Calculated properties

formula  symmetry  system  method  remark  result  lab value
monoclinic GaSb3SeTe5  No. 6  -  vdW-DF-C09  -  energy of formation -0.2 eV/atom  -
orthorhombic B4N3P  No. 38  -  PET-OMat-S (machine-learned potential)  without LO-TO splitting  top optical phonon 1067 cm-1  -
trigonal ordered In0.5Ga0.5N  No. 156  -3% biaxial strain in the (11-20) plane  GGA-PBE  doubtful: the gap is so narrow that the bands may be inverted  hole mass (harmonic mean over directions) 0.146 m_e  -
trigonal WSiC2  No. 156  +2.25% biaxial strain in the (0001) plane  PET-OMat-S (machine-learned potential)  -  lowest optical phonon at the zone centre (negative if imaginary) 132.6 cm⁻¹  -
rhombohedral ordered CdS0.5Se0.5  No. 160  +1.5% biaxial strain in the (0001) plane  GGA-PBE  -  calculated smallest direct gap 0.574 eV  -
orthorhombic MgGeSb2  No. 33  +1% biaxial strain in the (001) plane, other dimensions held  GGA-PBE  -  mean electron mass 0.04 m_e  -
cubic AuMn  No. 221  -  LDA (VWN)  not the ground state  net moment 2.0 μB/atom  -
orthorhombic Si2CO6  No. 21  -  HSE06@PBE  -  calculated smallest direct gap 7.843 eV  -
trigonal Cd2HgS3  No. 156  +2% biaxial strain in the (0001) plane  GGA-PBE  -  lowest optical phonon at the zone centre (negative if imaginary) 25.63 cm⁻¹  -
rhombohedral Fe2PI  No. 160  on the lattice of Mn2PI  GGA-PBE  doubtful  net moment 1.0 μB/atom  -
ZnSiSb2  P3m1  +2.4% uniaxial strain along [0001]  GGA-PBE  -  calculated band gap 0.0 eV  -
B2 MnPd  Pm-3m  +1.5% biaxial strain in the (001) plane  SevenNet-l3i5 (machine-learned potential)  -  volume 15 Å³/atom  unstrained MnPd (Pm-3m): volume 15.63 Å³/atom (diffraction)
monoclinic NbSbO5  No. 9  -  optB88-vdW  doubtful: it includes the strain energy of another functional's geometry  energy of formation -2.2 eV/atom  -
MgSnO3  Pm-3m  -  GGA-PBEsol  -  energy of formation -1.6 eV/atom  -
cubic Sr2CaWO6  -  -  PW91  doubtful: it includes the strain energy of another functional's geometry  energy of formation -2.8 eV/atom  -
monoclinic ordered CdS0.75Se0.25  No. 6  -  Stillinger-Weber (force field)  -  volume 26 Å³/atom  -